Calculated properties

## Nb4VMo3Cr16 [P-43m]
PET-OMat-S (machine-learned potential) results
bulk modulus: 214 GPa

## ScBi3S6 [P21/m]
DFT-PBEsol results
bulk modulus: 47 GPa

## Ca2Pt2Sn [Immm]
DFT-PBEsol results
bulk modulus: 88 GPa

## Ca4Cu3AgTe4F4 [I-42m]
PET-MAD-S 1.6+D3(BJ) (machine-learned potential) results
bulk modulus: 62 GPa

## CaGe3S4 [Pm]
DFT (LDA) results
remark: doubtful: this method may have relaxed the cell to another structure than the given one
bulk modulus: 51 GPa

## TaV2Ni6Zn3 [Cmmm]
DFT-PBEsol results
bulk modulus: 196 GPa

## MoSiGe [P3212]
optB86b-vdW results
bulk modulus: 186 GPa

## Ca2RhAgN [P4/mmm]
BEEF-vdW results
bulk modulus: 67 GPa

## Y2Sc2Ge2N [I4/mmm]
DFT-PBEsol results
bulk modulus: 101 GPa

## Mo2AlC [R3m]
MACE-MPA-0 (machine-learned potential) results
bulk modulus: 188 GPa

## Hf2Co6B [Fm-3m]
PET-OMat-S (machine-learned potential) results
bulk modulus: 199 GPa

## SrCa2Al [P4/mmm]
DFT (LDA) results
bulk modulus: 26 GPa

## CoNi5 [Cmmm]
SevenNet-0 (machine-learned potential) results
bulk modulus: 221 GPa

## AuCu3 [Pmmm]
DFT-PBEsol results
bulk modulus: 169 GPa
experiment: AuCu3 (Pm-3m): bulk modulus = 152 GPa

## InSbTe2 [R3m]
DFT-r2SCAN results
bulk modulus: 22 GPa

## CrTi2MoN4 [P3m1]
MACE-MPA-0 (machine-learned potential) results
bulk modulus: 329 GPa

## Rh3Cu3S8 [R-3m]
DFT-HSE06 results
bulk modulus: 105 GPa

## Ta2NbMo3Co15Pt3 [P1]
PET-OMat-S (machine-learned potential) results
bulk modulus: 230 GPa

## Ti4Ru5Ge [P4/mmm]
DFT-PBEsol results
bulk modulus: 237 GPa

## Ti6CuAlGa [P-6]
DFT-r2SCAN results
bulk modulus: 130 GPa

## ordered Mg0.75Zn0.25WN2 [C2/m]
PET-OMAD-S (machine-learned potential) results
bulk modulus: 256 GPa

## BaMgGe [P4/nmm]
PET-OMAD-S (machine-learned potential) results
bulk modulus: 32 GPa

## Li5CaZn5Sn [Cm]
PET-MAD-S 1.6 (machine-learned potential) results
bulk modulus: 33 GPa

## ordered In0.75Ga0.25S [Cm]
rev-vdW-DF2 results
bulk modulus: 30 GPa

## ordered H2Al0.5In0.5Cl5 [P1]
MACE-MPA-0+D3(BJ) (machine-learned potential) results
bulk modulus: 6 GPa

## Ti5Co7 [P-3m1]
MACE-MPA-0 (machine-learned potential) results
bulk modulus: 170 GPa

## Zr2N2O [I4/mmm]
SevenNet-l3i5+D3(BJ) (machine-learned potential) results
bulk modulus: 146 GPa

## ordered In2Se0.5S0.5 [C2/m]
PET-OMAD-S (machine-learned potential) results
bulk modulus: 39 GPa

## Cs3AuO [P63/mmc]
DFT-HSE06 results
bulk modulus: 7 GPa

## ordered MgZn2In0.5Ga1.5O6 [Pm]
MACE-MPA-0+D3(BJ) (machine-learned potential) results
bulk modulus: 145 GPa

## Si2GeO6 [Cm]
DFT-r2SCAN results
bulk modulus: 236 GPa

## CaYAsS [R3m]
PET-MAD-S 1.6 (machine-learned potential) results
bulk modulus: 60 GPa